Simulation summary

A two-dimensional (2D) nanosheet of BiSbSeTe2 (+1.5% in-plane biaxial strain) was studied in PET-OMat-S (machine-learned potential), where its lowest optical phonon at the zone centre (negative if imaginary) equals 38.72 cm⁻¹.
Within PBEsol, orthorhombic AuCuBrI in Pmm2, orthorhombic (remark: doubtful) is found to have a lattice constant c of 6.044 Å.
monoclinic YGa4InN6 in Cm, monoclinic was studied in GFN1-xTB (tight binding), where its volume equals 12.9 Å³ per atom.
Within PBE+D3(BJ), WMoO4 in P-6m2 (-3% biaxial strain in the (0001) plane, other dimensions held) is found to have an electron effective mass of 0.68 electron masses.
orthorhombic AlCu3 in Pmmn, orthorhombic was studied in r2SCAN, where its density of states within about 0.2 eV of the Fermi level equals 0.307 states/eV per atom.
Within SevenNet-l3i5 (machine-learned potential), Hf3Zr2Si4N in R3m (remark: doubtful: it relaxed to a cell whose proportions differ from the given one's by over 8%) is found to have a shear modulus (Hill average) of 50.07 GPa, a Young's modulus (Hill average) of 135.6 GPa, an elastic constant C11 of 203.6 GPa, an elastic constant C12 of 103.6 GPa, an elastic constant C13 of 144.6 GPa and an elastic constant C33 of 217.3 GPa.
Within PBEsol, trigonal PtPb4C4Sn in P3m1, trigonal is found to have a volume of 19.1 Å³ per atom.
Within PBE, GaYN2 in Cm is found to have a mean distance from the Y site to its 4 nearest neighbours of 2.240 Å.
Within PBEsol, zinc-blende boron nitride is found to have a hole mass (harmonic mean over directions) of 0.517 m_e.
Within PBE+D3, hexagonal Al5C3N in P63/mmc, hexagonal (+2% strain along [0001], no Poisson relaxation) is found to have a calculated band gap of 1.37 eV. Experiment gives unstrained Al5C3N (alloy, P63/mmc) a band gap of 2.2 eV.
Within PBE, In4GaAlSb6 in P3m1 is found to have a volume of 34.4 Å³ per atom.
SnGeSb2TeSe4 in Cm was studied in revTPSS (remark: doubtful: it includes the strain energy of another functional's geometry), where its formation energy equals -0.24 eV per atom.
Within GW (G₀W₀@PBE), NaO in Immm (-1.2% biaxial strain in the (010) plane) is found to have a calculated smallest direct gap of 5.314 eV.
Within rSCAN, tetragonal WCa2TeO8 in I-4, tetragonal ((100) in-plane biaxial strain of -2%) is found to have a calculated smallest direct gap of 3.610 eV.
rhombohedral B5P3As2 in R3m, rhombohedral was studied in PET-OMAD-S (machine-learned potential), where its elastic constant C44 equals 107.4 GPa, its Poisson's ratio (Hill average) equals 0.182, its Vickers hardness (empirical estimate) equals 18.09 GPa, its longitudinal speed of sound in a polycrystal equals 8.794 km/s, its transverse speed of sound in a polycrystal equals 5.484 km/s and its elastic Debye temperature equals 777.8 K.
monoclinic ordered Hf0.5Ti0.5Si1.5Ge0.5 in Cm, monoclinic was studied in PBEsol, where its density of states within about 0.4 eV of the Fermi level equals 0.300 states/eV per atom.